Simulation summary

RbMgP [P4/nmm]
functional: HSE
formation energy from the elements: -0.71 eV per atom

Zn₄PS₂Br [Pmn2₁]
functional: HSE
calculated E_g^dir: 2.75 eV
calculated density: 4.15 g cm⁻³

CuSiB₆ [Cmce], nickel substitutional on copper
functional: the study of a defect (r2SCAN, against HSE06's band edges)
defect formation energy for a midgap Fermi level, minimized over the allowed atomic chemical potentials: 1.12 eV

MgAg₇BeIn₂₃As₁₆Se₁₆ [P1], ion: Ag, by: vacancy, directions: 1
functional: a learned potential (on structures that it relaxed and DFT didn't)
MLIP migration energy for vacancy-mediated Ag diffusion along the most favorable pathway: 0.88 eV

Ba₂CBi [Pbam]
functional: r2SCAN+rVV10
formation energy from the elements: -0.71 eV per atom

(101̄5) Hf₂BN surface [P6̄m2]
functional: r²SCAN
E_surf: 2.30 J/m^2

(112̄2) AcGe₂ surface [P6/mmm]
functional: r2SCAN+rVV10
E_surf: 0.79 J/m^2

(110) Hf₃GeSi₅ surface [Cmcm]
functional: r²SCAN
E_surf: 1.49 J/m^2

Fe₄CoSiB₂ [I4/mcm]
functional: r²SCAN
total magnetic moment per atom: 1.27 μB/atom
measured: Fe4CoSiB2 (alloy, tetragonal Cr5B3 type, I4/mcm): saturation moment per atom = 0.905 μB (5 K, SQUID magnetometry)

LuYO₃ [R3̄]
functional: HSE06+D3
calculated E_gap: 6.06 eV

Ni₈O₇ [Pmmm]
functional: r²SCAN
formation energy from the elements: -1.00 eV per atom

(011̄2) MgHf(BO₃)₂ surface [R3̄]
functional: r²SCAN
ionization potential: 8.08 eV